First-principles data

We ran optB86b-vdW on monoclinic BaP$_{3}$ [C2/m] and found that its calculated widest band gap in the vicinity of the Fermi level is 0.585 eV and its calculated E$_{gap}$ (HOMO-LUMO) is 0.585 eV.
When Ir$_\text{Pb}$ in β-PbO [Pbcm] (1 of 16 replaced) is calculated with DD-RSH-CAM (remark: doubtful: the k-points may have missed a band edge, or a crossing of bands), the calculated widest band gap in the vicinity of the Fermi level is 2.435 eV and the calculated E$_{gap}$ (HOMO-LUMO) is 2.435 eV. In the lab, undoped PbO (massicot, Pbcm) shows a band gap of 2.8 eV.
We ran HSE06 on tetragonal HfSn$_{2}$GeO$_{8}$ [P-4m2] and found that its calculated widest band gap in the vicinity of the Fermi level is 3.348 eV and its calculated E$_{gap}$ (HOMO-LUMO) is 3.348 eV.
When a neutral S vacancy (site 2 of 8) in Cd3ZnS4 [P3m1] (48-atom cell) is calculated with OFR2, the calculated widest band gap in the vicinity of the Fermi level is 1.427 eV and the calculated E$_{gap}$ (HOMO-LUMO) is 1.427 eV.
When NiCl2 [P63mc] is calculated with MN15, the calculated widest band gap in the vicinity of the Fermi level is 5.122 eV, the calculated E$_{gap}$ (HOMO-LUMO) is 5.122 eV and the largest local magnetic moment (spin contribution) is 1.571 μB. When NiCl2 (CdCl2 type, R-3m) is measured, the ordered moment is 2.11 μB (for Ni). When NiCl2 (R-3m) is measured, the band gap is 4.7 eV (single crystal, 100 K, photoconductivity).
We ran GGA-PBEsol on tetragonal SrTaNO$_{2}$ [I4cm] and found that its calculated widest band gap in the vicinity of the Fermi level is 1.260 eV and its calculated E$_{gap}$ (HOMO-LUMO) is 1.260 eV. Measurements on SrTaNO2 (tetragonal perovskite, I4/mcm) find a band gap of 2.1 eV (powder, diffuse reflectance).
When Ag$_\text{Pd}$ in monoclinic PdSe$_{2}$O$_{5}$ [C2/c] (1 of 4 replaced) is calculated with DSH (remark: doubtful), the calculated widest band gap in the vicinity of the Fermi level is 3.391 eV.
When Ga$_\text{Zn}$ in tetragonal ZnBr$_{2}$ [P4$_{2}$/nmc] (1 of 8 replaced) is calculated with M06-SX (remark: doubtful: the run may have ended in a false, metastable or unconverged electronic or spin state), the calculated widest band gap in the vicinity of the Fermi level is 2.521 eV, the calculated E$_{gap}$ (HOMO-LUMO) is 0.000 eV, the net spin magnetization integrated over the cell is 0.500 μB and the largest local magnetic moment (spin contribution) is 0.178 μB.
When Ge substituting for S (site 3 of 6) in HP2-SiS2 [P21/c] (1 in 24) is calculated with B3LYP, the calculated widest band gap in the vicinity of the Fermi level is 3.203 eV and the calculated E$_{gap}$ (HOMO-LUMO) is 3.203 eV.
We ran HSE06 on a neutral Al vacancy (site 2 of 3) in ScAlN2 [P4mm] (48-atom cell) (remark: doubtful: the moment doesn't fit the electron count, so bands are partly filled on this k-mesh) and found that its calculated widest band gap in the vicinity of the Fermi level is 0.545 eV, its calculated E$_{gap}$ (HOMO-LUMO) is 0.000 eV, its net spin magnetization integrated over the cell is 2 μB and its largest local magnetic moment (spin contribution) is 0.487 μB.
When orthorhombic Na$_{2}$CuAs [Cmcm] is calculated with HSE06, the calculated widest band gap in the vicinity of the Fermi level is 1.300 eV and the calculated E$_{gap}$ (HOMO-LUMO) is 1.300 eV.
We ran HSE06 on Ti$_\text{Bi}$ in tetragonal CaBi$_{2}$O$_{6}$ [P4$_{2}$/mnm] (1 of 8 replaced) (remark: doubtful: a missing or small moment may come from starting with too little spin, or none) and found that its calculated widest band gap in the vicinity of the Fermi level is 1.095 eV and its calculated E$_{gap}$ (HOMO-LUMO) is 0.000 eV.
When Be$_\text{Mg}$ in chalcopyrite MgGeP$_{2}$ (1 of 10 replaced) is calculated with DD-r2SCANH, the calculated widest band gap in the vicinity of the Fermi level is 2.312 eV and the calculated E$_{gap}$ (HOMO-LUMO) is 2.312 eV. As measured, undoped MgGeP2 (sphalerite, F-43m) has a band gap of 2.0 eV.
When Au$_\text{Ga}$ in rock-salt GaN (1 of 16 replaced) is calculated with HSE06, the calculated widest band gap in the vicinity of the Fermi level is 1.023 eV and the calculated E$_{gap}$ (HOMO-LUMO) is 1.023 eV. When undoped GaN (P63mc) is measured, the band gap is 3.39 eV (bulk).
When Ge$_\text{Si}^{×}$ (next to 2 Ge and 2 Si) in orthorhombic SnGeSi$_{6}$ [Amm2] (64-atom host supercell) is calculated with HISS, the calculated widest band gap in the vicinity of the Fermi level is 0.885 eV and the calculated E$_{gap}$ (HOMO-LUMO) is 0.885 eV.
When Ru substituting for Ge in half-Heusler TiPtGe [F-43m] (1 in 8) is calculated with r²SCAN, the calculated widest band gap in the vicinity of the Fermi level is 0.297 eV and the calculated E$_{gap}$ (HOMO-LUMO) is 0.297 eV.
We ran CAM-B3LYP on Ge substituting for P (next to 2 Al and 2 B) in GaAl3B2P6 [C2] (1 in 18) (remark: doubtful) and found that its calculated widest band gap in the vicinity of the Fermi level is 2.937 eV.
When monoclinic Zn$_{8}$Se$_{3}$Te$_{5}$ [Cm] is calculated with AM05, the calculated widest band gap in the vicinity of the Fermi level is 0.724 eV and the calculated E$_{gap}$ (HOMO-LUMO) is 0.724 eV.
When orthorhombic perovskite BaPbO$_{3}$ is calculated with HSE06, the calculated widest band gap in the vicinity of the Fermi level is 0.519 eV and the calculated E$_{gap}$ (HOMO-LUMO) is 0.519 eV.
We ran evGW0@r2SCAN on Ta$_\text{Cu}$ in cubic CuBC$_{4}$N$_{4}$ [P-43m] (1 of 4 replaced) (remark: doubtful) and found that its calculated widest band gap in the vicinity of the Fermi level is 2.155 eV.
When monoclinic Sr$_{4}$SSe$_{3}$ [P2/c] is calculated with DD-r2SCANH, the calculated widest band gap in the vicinity of the Fermi level is 3.918 eV and the calculated E$_{gap}$ (HOMO-LUMO) is 3.918 eV.
When S$_\text{Br}$ in trigonal Cs$_{3}$Cl$_{2}$Br [P-3m1] (1 of 4 replaced) is calculated with LDA, the calculated widest band gap in the vicinity of the Fermi level is 3.178 eV and the calculated E$_{gap}$ (HOMO-LUMO) is 0.000 eV.
We ran HSE06+D3(BJ) on Vac$_\text{S}^{×}$ in rhombohedral H$_{3}$SBr [R3m] (35-atom host supercell) and found that its calculated widest band gap in the vicinity of the Fermi level is 5.235 eV and its calculated E$_{gap}$ (HOMO-LUMO) is 5.235 eV.
We ran HSE06 on a neutral O vacancy (1-fold site) in TlAlMo2O8 [P-3m1] (36-atom cell) and found that its calculated widest band gap in the vicinity of the Fermi level is 2.780 eV and its calculated E$_{gap}$ (HOMO-LUMO) is 2.743 eV.
We ran HISS on InAl3As4 [P-4m2] and found that its calculated widest band gap in the vicinity of the Fermi level is 2.039 eV and its calculated E$_{gap}$ (HOMO-LUMO) is 2.039 eV.
When Vac$_\text{O}^{×}$ (next to 1 Ag and 3 Ga) in monoclinic Ag$_{2}$CrGaO$_{4}$ [C2/m] (32-atom host supercell) is calculated with r²SCAN, the calculated widest band gap in the vicinity of the Fermi level is 1.254 eV and the calculated E$_{gap}$ (HOMO-LUMO) is 1.254 eV.
We ran HSE06 on Cl$_\text{F}$ (site 1 of 2) in monoclinic In$_{2}$TiF$_{6}$ [C2/m] (1 of 18 replaced) and found that its calculated widest band gap in the vicinity of the Fermi level is 2.246 eV and its calculated E$_{gap}$ (HOMO-LUMO) is 2.246 eV.
When As$_\text{Te}$ (next to 1 Hg and 3 Zn) in monoclinic HgZnSTe [P2] (1 of 6 replaced) is calculated with rVV10, the calculated widest band gap in the vicinity of the Fermi level is 0.522 eV and the calculated E$_{gap}$ (HOMO-LUMO) is 0.000 eV.
When rhombohedral Al$_{4}$C$_{3}$ is calculated with TM, the calculated widest band gap in the vicinity of the Fermi level is 1.273 eV and the calculated E$_{gap}$ (HOMO-LUMO) is 1.273 eV. Experiment gives it a band gap of 2.0 eV (approximate value).
When Sr$_\text{Ba}$ in cubic LiBa$_{4}$Sb$_{3}$O$_{12}$ [Im-3m] (1 of 8 replaced) is calculated with r²SCAN, the calculated widest band gap in the vicinity of the Fermi level is 2.522 eV and the calculated E$_{gap}$ (HOMO-LUMO) is 2.522 eV.
We ran HSE06+D3(BJ) on a neutral P vacancy (site 1 of 4) in P [Amm2] (24-atom cell) (remark: doubtful: the moment doesn't fit the electron count, so bands are partly filled on this k-mesh) and found that its calculated widest band gap in the vicinity of the Fermi level is 1.635 eV, its calculated E$_{gap}$ (HOMO-LUMO) is 0.000 eV, its net spin magnetization integrated over the cell is 0.750 μB and its largest local magnetic moment (spin contribution) is 0.076 μB. Experiment gives undoped P (black phosphorus (orthorhombic), Cmce) a band gap of 0.33 eV (4.4 K, scanning tunneling spectroscopy).
We ran DD-r2SCANH on chalcopyrite MgSiAs$_{2}$ [I-42d] and found that its calculated widest band gap in the vicinity of the Fermi level is 2.037 eV and its calculated E$_{gap}$ (HOMO-LUMO) is 2.037 eV. When it is measured, the optical gap is 1.83 eV (at an unstated temperature).